Measurements on unstrained MgTe (β, wurtzite, P63mc) find a band gap of 3.49 eV (direct).
Task: estimate the GW (G0W0@PBEsol) result for wurtzite magnesium telluride ((0001) in-plane biaxial strain of -1.2%).
Answer: computed band gap 3.71 eV

Task: estimate the DFT (PBE) result for SbGa2N2As (space group I-4m2, tetragonal).
Answer: computed band gap 0.00 eV

Task: estimate the rev-vdW-DF2 result for ZnC2S4 (space group P2_1/c, monoclinic) (-1.5% axial strain along [001] at fixed cross-section).
Answer: computed band gap 0.00 eV

Measurements on CdF2 (Fm-3m) find a band gap of 8.0 eV (approximate).
Task: estimate the GW (G0W0@PBE) result for cadmium fluoride (space group P4_2/mnm, tetragonal).
Answer: computed band gap 5.50 eV

When NbS2Cl2 (C2/m) is measured, the band gap is 1.89 eV (single crystal, 298 K, indirect, optical absorption).
Q: What does HSE06@PBE give for NbS2Cl2 (space group C2/m, monoclinic)?
A: The computed band gap is 2.33 eV.

Task: estimate the HSE06@PBE result for In2B4N3P3 (space group Amm2, orthorhombic) (at 4 GPa) (remark: doubtful: the step to a band edge, which was taken from another method's bands, may not hold here).
Answer: computed band gap 0.67 eV

Q: What does DFT (PBEsol) give for a freestanding sheet of ordered InTe0.5Se0.5?
A: The computed band gap is 1.10 eV.

Q: What does LDA+SOC give for a sheet of TiSe2?
A: The computed band gap is 0.00 eV.

Task: estimate the DFT (PBE) result for LiSrLaNb3O9 (space group P3m1, trigonal).
Answer: computed band gap 0.00 eV

Q: What does PBEsol+D3(BJ) give for tellurium dibromide (space group P4_2/mnm, tetragonal) (at 2 GPa)?
A: The computed band gap is 0.54 eV.

Task: estimate the hybrid DFT (HSE06) result for YScInN3 (space group P3m1, trigonal).
Answer: computed band gap 2.26 eV

Task: estimate the optB86b-vdW result for SnGe3TeSe3 (space group Pm) (+2.4% biaxial strain in the (001) plane, other dimensions held).
Answer: computed band gap 0.76 eV

Task: estimate the SCAN result for HfTaTiSi6 (space group P2, monoclinic).
Answer: computed band gap 0.00 eV

Q: What does PBE0@PBE give for HgTeWO6 (space group P-42_1m, tetragonal)?
A: The computed band gap is 4.64 eV.

Experiment gives unstrained CuGaSe2 (chalcopyrite, I-42d) a band gap of 1.7 eV (direct).
Task: estimate the PBE+rVV10L result for chalcopyrite copper gallium diselenide (space group I-42d, tetragonal) ((001) in-plane biaxial strain of +1.5%).
Answer: computed band gap 0.00 eV

Q: What does hybrid DFT (HSE06) give for manganese chloride (space group C2/m, monoclinic)?
A: The computed band gap is 4.86 eV.

Task: estimate the hybrid DFT (HSE06) result for TiSnS4 (space group P3m1, trigonal) (at 1.5 GPa).
Answer: computed band gap 0.98 eV

Q: What does HSE06@PBE give for Si2GeN4 (space group P1) (+1% uniaxial strain along [010], other dimensions held)?
A: The computed band gap is 5.13 eV.

Task: estimate the DFT (PBE) result for TiPtSi2 (space group P2_1/m, monoclinic).
Answer: computed band gap 0.00 eV

Task: estimate the HSE06@PBE result for Cd4HgZnS6 (space group Cm, monoclinic).
Answer: computed band gap 1.67 eV

In the lab, unstrained BaZrO3 (cubic perovskite, Pm-3m) shows a band gap of 5.3 eV.
Task: estimate the PW91 result for cubic BaZrO3 (space group Pm-3m) (-2% uniaxial strain along [111]).
Answer: computed band gap 3.12 eV

Task: estimate the DFT (r2SCAN) result for Ti5Ga4 (space group P63/mcm) (-0.8% biaxial strain in the (0001) plane).
Answer: computed band gap 0.00 eV

Q: What does BLYP give for TiMoGe4 (space group P2/c, monoclinic) (using the TiMoSi4 cell parameters)?
A: The computed band gap is 0.00 eV.

Task: estimate the HSE06@PBE result for ordered Hf0.5Zr0.5SiO4 (space group I-4, tetragonal).
Answer: computed band gap 6.52 eV

In experiments on As2S3 (monoclinic, P21/c), the band gap is 2.5 eV.
Task: estimate the hybrid DFT (HSE06) result for arsenic(III) sulfide (space group C2/m, monoclinic).
Answer: computed band gap 1.39 eV

Measurements on CdCl2 (R-3m) find a band gap of 6.4 eV (single crystal, near-normal-incidence reflectance).
Q: What does PBE0@PBE give for cadmium chloride (space group R-3m, rhombohedral)?
A: The computed band gap is 5.49 eV.

Task: estimate the DFT (PBEsol) result for SnSi4Ge11 (space group Pm) (+2% biaxial strain in the (010) plane).
Answer: computed band gap 0.00 eV

Q: What does DFT (PBE) give for WGeSi (space group Ibam, orthorhombic) ([010] axis strained uniaxially by +2.4%)?
A: The computed band gap is 0.00 eV.

Q: What does vdW-DF-cx give for YSc2GaN4 (space group C2/m, monoclinic) ([001] axis strained uniaxially by -2.4%)?
A: The computed band gap is 0.27 eV.

Q: What does r²SCAN+D3(BJ) give for TaPt2Te6 (space group C2/m) (at 4.5 GPa)?
A: The computed band gap is 0.00 eV.

When AlF3 (R-3c) is measured, the band gap is 11.0 eV (approximate value).
Q: What does optB88-vdW give for α-aluminium fluoride?
A: The computed band gap is 7.83 eV.

Task: estimate the DFT (PBEsol) result for cubic perovskite CsCdF3 (space group Pm-3m).
Answer: computed band gap 3.19 eV